First-principles data

We ran PET-MAD-S 1.6 (machine-learned potential) on MgCu₂F₈ in I422 (remark: without LO-TO splitting) and found that its highest zone-center phonon frequency is 647 cm⁻¹.

When Cu₃IrCd₈ in Pm3̄m is calculated with PET-OMat-S (machine-learned potential) (remark: without LO-TO splitting), the highest zone-center phonon frequency is 162 cm⁻¹.

We ran MACE-MPA-0 (machine-learned potential) on Co₃Ag₂Cu₂ in Cm (remark: without LO-TO splitting) and found that its highest zone-center phonon frequency is 221 cm⁻¹.

When O3-type sodium cobalt oxide is calculated with DFT-PBEsol (remark: without LO-TO splitting), the highest zone-center phonon frequency is 577 cm⁻¹. Experiment gives it a highest zone-centre phonon of 586.4 cm⁻¹ (alpha, three-layer hexagonal cell, powder, 300 K, Raman).

When Hf₄Co₃Au in Pm is calculated with SevenNet-l3i5 (machine-learned potential) (remark: without LO-TO splitting), the highest zone-center phonon frequency is 177 cm⁻¹.

When GdLi₂Au₃ in P4/mmm is calculated with DFT-PBEsol (remark: without LO-TO splitting), the highest zone-center phonon frequency is 380 cm⁻¹.

When Ta₄Al₂₃ in P6₃/mmc is calculated with SevenNet-0 (machine-learned potential) (remark: without LO-TO splitting), the highest zone-center phonon frequency is 394 cm⁻¹.

We ran PET-MAD-S 1.6 (machine-learned potential) on Sc2W in I4/mmm (remark: without LO-TO splitting) and found that its highest zone-center phonon frequency is 261 cm⁻¹.